Calculated properties

* Ta2SiSe2, 2D sheet: PBEsol average nearest-neighbour interatomic distance 2.548 Å, thickness d from the bottommost to the topmost atom 6.105 Å, a-axis lattice constant 3.561 Å, average Se-site bond length (3 nearest neighbors) 2.635 Å
* spinel MgGa2O4 (Fd-3m), +4.5% biaxial strain in the (001) plane, other dimensions held: PBE0@PBE computed E_gap 5.18 eV
* LaPbAlNbO6 (F-43m), at 5 GPa: MACE-MPA-0 (machine-learned potential) atomic volume 12.1 A^3/atom
* hexagonal CdTe (#186): PBEsol (remark: doubtful) atomic volume 33.9 A^3/atom [experiment: CdTe (F-43m): volume 34.01 Å³/atom (diffraction)]
* CSi3 (#156): LAK formation enthalpy 0.33 eV per atom
* Sn3S4Se2, 2D sheet: PBEsol (remark: doubtful) ionisation energy 6.12 eV
* AlN (#187): HSE06@PBE computed Eg^dir 2.766 eV [experiment: AlN (F-43m): smallest direct gap 5.93 eV (film, spectroscopic ellipsometry)]
* MgSnN2 (#160): MACE-MPA-0 (machine-learned potential) bulk elastic modulus 129 GPa
* BaPbHf2O6 (#123): PBE formation enthalpy -2.95 eV per atom
* cubic ZrN: TPSS atomic volume 12.1 A^3/atom [experiment: volume 11.99 Å³/atom (diffraction)]
* Hf2Ti3N5 (I4/mmm): MACE-MPA-0 (machine-learned potential) atomic volume 10.6 A^3/atom
* PbSnSTe (#59), +2.4% uniaxial strain along [001], other dimensions held: PET-OMat-S (machine-learned potential) (remark: without LO-TO splitting) highest phonon wavenumber at q = 0 (without LO–TO splitting) 163 cm^-1